Simulation summary

Within vdW-DF-C09, ScPt2Si2 (I4/mmm) is found to have a volume of 16.1 Å³/atom.
When SnO2 (P42/mnm) is measured, the volume is 11.91 Å³/atom (diffraction). alpha-PbO2-type tin dioxide was studied in rigid-ion Morse (force field), where its volume equals 11.8 Å³/atom.